[r²SCAN] α-V2O5 (space group Pmmn), +1.5% biaxial strain in the (100) plane (remark: without LO-TO splitting): highest optical phonon frequency at Γ = 1057 cm⁻¹ [measured: unstrained V2O5 (Pmmn): highest zone-centre phonon 992 cm⁻¹ (Raman spectroscopy)]
[HSE] LiAg2NbSe2S2 (space group P2): volumetric mass density = 3.801 g/cm³, avg. NN distance rNN = 2.418 Å, a = 6.112 Å, unit cell dimension b = 6.114 Å, unit cell dimension c = 6.292 Å, conventional unit cell angle β = 92.70 °
[HSE] Ag2ZnSiS2Se2 (space group #42), on the lattice of Ag2ZnGeS2Se2: calculated band-gap energy = 1.5 eV
[HSE] Pb2CGe (space group #115): average DOS within approximately ±0.2 eV of the Fermi level = 0.172 states/eV per atom
[PET-OMat-S (machine-learned potential)] BaZn4Si3 (space group #123) (remark: without LO-TO splitting): highest optical phonon frequency at Γ = 334 cm⁻¹
[r²SCAN] Ba2MgF6 (space group P-3m1): E_form = -4.1 eV atom⁻¹
[HSE06+D3(BJ)] Ta2WVS8 (space group #25): calculated band-gap energy = 0.0 eV
[GGA-PBEsol] Ba3Sc2S6 (space group #139): volume = 27 Å^3/atom